formula, space group, functional, V/N [Å3/atom], experiment
silicon carbide, Pnma, r2SCAN, 10, "SiC (24-layer polytype, R3m): volume = 10.37 Å³/atom (diffraction)"
TlPb7, Fm-3m, r2SCAN, 31, -
Al7Ta16NbO48, Fmm2, r2SCAN, 11, -
MgGa2N2, P63/mmc, r2SCAN, 12, -
MgFeO2, I41/amd, r2SCAN, 10, -
Cs16Ag7Bi8InBr48, R-3, HSEsol, 35, -
BaNbSiN, P4/nmm, r2SCAN, 23, -
ScS2, Immm, r2SCAN, 19, -
indium(I) bromide, Fm-3m, HSE06, 38, InBr (Cmcm): volume = 32.67 Å³/atom (diffraction)
monoclinic double perovskite La2MgHfO6, -, HSE06, 13, -
Nb2WB2, P4/mbm, r2SCAN, 12, -
IrMoO4, P2/c, r²SCAN+U, 11, -